Simulation summary

Task: estimate the DFT (PBEsol) result for HfTiNbN3 (No. 5).
Answer: volume 10 Å³/atom

Q: What does DFT-LDA give for HfZrO4 (No. 4)?
A: The volume is 11 Å³/atom.

Q: What does DFT (PBEsol) give for Te (No. 221)?
A: The volume is 31 Å³/atom.
When Te (P3121) is measured, the volume is 34.00 Å³/atom (diffraction).

Q: What does DFT-LDA give for InAlNSb (No. 160)?
A: The volume is 21 Å³/atom.